{"formula": "Mo3Cu", "sg": "Immm", "xc": "PBEsol", "atomic volume [Å^3/atom]": 15}
{"formula": "InBiO4", "sg": "Cmcm", "xc": "PBEsol", "atomic volume [Å^3/atom]": 15}
{"formula": "Li2TaNbO6", "sg": "Amm2", "case": "biaxial ε_∥ = +0.5%, (001) plane", "xc": "PET-OMat-S (machine-learned potential)", "atomic volume [Å^3/atom]": 14}
{"formula": "Ba2ZnCd3Al2Si2", "sg": "C2", "xc": "PET-OMAD-S (machine-learned potential)", "atomic volume [Å^3/atom]": 23}
{"formula": "GeSi10C", "sg": "P3m1", "case": "biaxial ε_∥ = +0.75%, (11-20) plane", "xc": "GFN1-xTB (tight binding)", "atomic volume [Å^3/atom]": 20}
{"formula": "K4HClBr2", "sg": "P2/m", "case": "+0.75% biaxial strain in the (001) plane", "xc": "PET-MAD-S 1.6 (machine-learned potential)", "atomic volume [Å^3/atom]": 32}
{"formula": "HfTaSi", "sg": "Ima2", "xc": "PET-OMat-S (machine-learned potential)", "atomic volume [Å^3/atom]": 17}
{"formula": "MgCd2ZnTe4", "sg": "Cm", "xc": "BEEF-vdW", "atomic volume [Å^3/atom]": 35}
{"formula": "3C-aluminum nitride", "xc": "vdW-DF2", "atomic volume [Å^3/atom]": 11, "experimental value": "AlN (P63mc): volume = 10.43 Å³/atom (diffraction)"}
{"formula": "Cd2Zn2Se3Te", "sg": "Pm", "xc": "HSE06", "atomic volume [Å^3/atom]": 27}
{"formula": "Be2SrAs2", "sg": "P-3m1", "xc": "PET-MAD-S 1.6 (machine-learned potential)", "atomic volume [Å^3/atom]": 19}
{"formula": "ordered Mg0.5Hg0.5Te", "sg": "P-4m2", "xc": "B3LYP+SOC", "atomic volume [Å^3/atom]": 36}
{"formula": "Bi2O2Te", "sg": "Fmmm", "xc": "PBEsol", "atomic volume [Å^3/atom]": 20}
{"formula": "Cs2CaCl2I2", "sg": "I4/mmm", "case": "+3% uniaxial strain along [100]", "xc": "r2SCAN+D3(BJ)-ATM+SOC", "atomic volume [Å^3/atom]": 41}
{"formula": "Mg2ZrTiN4", "sg": "P2/m", "xc": "r²SCAN", "atomic volume [Å^3/atom]": 11}
{"formula": "SnZn3SSe3", "sg": "Pmm2", "xc": "PBEsol", "atomic volume [Å^3/atom]": 24}
{"formula": "Cr2MoRh6Pt3", "sg": "C2/m", "xc": "PBEsol", "atomic volume [Å^3/atom]": 14}
{"formula": "BeZnGe2As4", "sg": "I-4", "xc": "PBEsol", "atomic volume [Å^3/atom]": 21}
{"formula": "ZrTaNbRu3", "sg": "P4mm", "xc": "MACE-MPA-0 (machine-learned potential)", "atomic volume [Å^3/atom]": 17}
{"formula": "CdZn3Se3Te", "sg": "Cm", "xc": "Stillinger-Weber (force field)", "atomic volume [Å^3/atom]": 25}
{"formula": "BaB2SnO6", "sg": "R-3", "xc": "r²SCAN", "atomic volume [Å^3/atom]": 13}
{"formula": "CaAg3Ga", "sg": "I4mm", "xc": "r²SCAN", "atomic volume [Å^3/atom]": 21}
{"formula": "WCoPt", "sg": "Imm2", "case": "+1% strain applied along the [010] axis", "xc": "PBEsol", "atomic volume [Å^3/atom]": 14}
{"formula": "Y2RuNiZn", "sg": "Imm2", "case": "biaxial ε_∥ = +2%, (001) plane", "xc": "r2SCAN+rVV10", "atomic volume [Å^3/atom]": 19}